Simulation summary

SrMg2P2O8 [P-3] / WC / volume 14.3 Å³/atom
orthorhombic In3AlAsP3 [Pmm2] / GGA-PBEsol / lowest optical phonon at the zone centre (negative if imaginary) 61.29 cm⁻¹
orthorhombic CsK3Cl4 [Cmmm], biaxial ε∥ = +4.5%, (010) plane / GGA-PBEsol (remark: without LO-TO splitting) / top optical phonon 165 cm-1
tetragonal lithium zinc phosphate (LiZnPO4) [I-4], [100] axis strained uniaxially by +1% / GGA-PBEsol / energy relative to the unstrained cell 0.211 meV/atom / uniaxial stress, positive in tension 0.579 GPa
orthorhombic lanthanum tantalate, [010] axis strained uniaxially by +2% / AM05 / calculated smallest direct gap 3.544 eV
trigonal In2AlPSb2 [P3m1] / GGA-PBEsol / lowest optical phonon at the zone centre (negative if imaginary) 32.41 cm⁻¹
tetragonal Pt3CuAl2 [P4/mmm], lattice parameters set to Rh3CuAl2 values / HSE / calculated band gap 0.00 eV
tetragonal CaCo2P2 [I4/mmm] / r²SCAN / lattice constant a 3.841 Å / lattice constant c 9.517 Å / density 5.202 g/cm³ / mean distance to the nearest neighbour 2.372 Å; vs experiment: a = 3.858, c = 9.593 Å